CsCr₂F₆ in Fd3̄m
functional: GGA-PBE
magnetic moment: 0.8 μB per atom

CsTi₂F₇ in P4/mmm
functional: r2SCAN meta-GGA
density: 3.55 g/cm³
energy above competing phases: 71 meV/atom
cohesive energy: 5.13 eV/atom

FeInF₆ in Imma
functional: r2SCAN+U
largest atomic moment: 4.10 μB
magnetisation: 0.00 T
lead of parallel spins over the best other order: -47 meV per magnetic atom

TbCuAs₂ in P4/nmm
functional: GGA-PBE
volume: 19 Å³ per atom
measured: volume 18.83 Å³/atom (293 K, diffraction)

SrCeF₆ in Fm3̄m
functional: r2SCAN meta-GGA
magnetic moment: 0.0 μB per atom

WBr₂Cl in Fddd
functional: r2SCAN+U
magnetic moment: 0.0 μB per atom

Li₃Mn₄Ni₄Ge₄ in R3m
functional: r2SCAN meta-GGA
volume: 13 Å³ per atom

KRuAs in P4/nmm
functional: r2SCAN meta-GGA
magnetic moment: 0.0 μB per atom

NaCrTe₂ in Fd3̄m
functional: r2SCAN meta-GGA
largest atomic moment: 3.29 μB
magnetisation: 0.34 T
lead of parallel spins over the best other order: 35 meV per magnetic atom
measured: NaCrTe2 (P-3m1): saturation moment per atom 0.65 μB (single crystal, in a saturating field, 2 K, SQUID magnetometry)

LiTaF₆ (lithium hexafluorotantalate) in Fm3̄m
functional: GGA-PBE
density: 3.96 g/cm³
energy above competing phases: -100 meV/atom
cohesive energy: 5.35 eV/atom

CaCoPH in P4/nmm
functional: r2SCAN meta-GGA
remark: the magnetic order is undecided
magnetic moment: 0.1 μB per atom

Lu₃PbC in Pm3̄m
functional: r2SCAN meta-GGA
shear modulus: 71.2 GPa
Young's modulus: 170 GPa

K₂NiP₂ in Cmcm
functional: r2SCAN meta-GGA
volume: 23 Å³ per atom
measured: volume 24.76 Å³/atom (diffraction)

YWC2 in P63/mmc
functional: r2SCAN meta-GGA
volume: 12 Å³ per atom

GdMgRh2 in Fm-3m
functional: GGA-PBE
density: 8.92 g/cm³
energy above competing phases: -23 meV/atom
cohesive energy: 4.80 eV/atom
states at Fermi level: 0.41 per eV per atom

ScRu₂Al in Fm3̄m
functional: r2SCAN meta-GGA
bulk modulus: 180 GPa

YMnSnO in P2₁/m
functional: r2SCAN meta-GGA
computed band gap: 0.0 eV

MgNiSb in R3̄m
functional: r2SCAN+rVV10
density: 6.22 g/cm³
cohesive energy: 3.56 eV/atom
states at Fermi level: 0.504 per eV per atom

CaGaSiH in P3̄m1
functional: r2SCAN meta-GGA
volume: 17 Å³ per atom
measured: CaGaSiH (P3m1): volume 17.26 Å³/atom (diffraction)

FeCl₃ (ferric chloride) in R3̄c, transition: Néel
functional: r2SCAN+U fit to orders
Curie-Weiss temperature by the fit to orders: -577 K
magnon bandwidth by the fit to orders: 50 meV
magnon speed by the fit to orders: 19.8 km/s
measured: FeCl3 (R-3): Curie-Weiss temperature -11.5 K

Na₂AuAs in Cmcm
functional: r2SCAN meta-GGA
density: 5.88 g/cm³
energy above competing phases: -76 meV/atom
cohesive energy: 2.70 eV/atom

LaThPSe3 in P21/m
functional: r2SCAN+rVV10
magnetic moment: 0.0 μB per atom

NbI₃ (niobium triiodide) in P6₃/mcm
functional: r2SCAN meta-GGA
formation energy: -0.6 eV per atom

Li₂Mn₃Te₄ in I4̄2m
functional: r2SCAN+rVV10
remark: the magnetic order is undecided
magnetic moment: 0.6 μB per atom

MnHfO₃ in R3c
functional: r2SCAN meta-GGA
largest atomic moment: 4.09 μB
magnetisation: 0.00 T
lead of parallel spins over the best other order: -42 meV per magnetic atom

BeSO₄ (beryllium sulfate) in Cc
functional: GW (G0W0 from r2SCAN)
computed band gap: 10.8 eV

LiBe(SO₄)F in C2
functional: HSE06 hybrid DFT
computed least direct gap: 8.67 eV
density: 2.37 g/cm³
energy above competing phases: 33 meV/atom

Cs₃Ba₂SbBr₄ in R3̄m
functional: r2SCAN meta-GGA
volume: 46 Å³ per atom

TlMn3AlO8 in R3m
functional: HSE06 hybrid DFT
computed least direct gap: 3.22 eV

NaOsO₃ in R3̄
functional: r2SCAN meta-GGA
largest atomic moment: 1.18 μB
magnetisation: 0.00 T
lead of parallel spins over the best other order: -287 meV per magnetic atom
measured: NaOsO3 (perovskite, Pnma): ordered moment 1 μB (for Os)

Mg₂RuB₂ in Immm
functional: r2SCAN meta-GGA
bulk modulus: 155 GPa

PdSnF₈ in Imm2
functional: PET-MAD, harmonic (on a structure that the potential relaxed and DFT didn't)
lowest optical phonon at Γ (negative if imaginary) by a learned potential: -18 cm⁻¹
highest phonon at Γ without the LO shift by a learned potential: 660 cm⁻¹
lowest phonon among the waves that double the cell (negative if imaginary) by a learned potential: 45 cm⁻¹
most imaginary phonon (negative, or 0 if there is none) by a learned potential: -18 cm⁻¹
top of the phonon spectrum by a learned potential: 673 cm⁻¹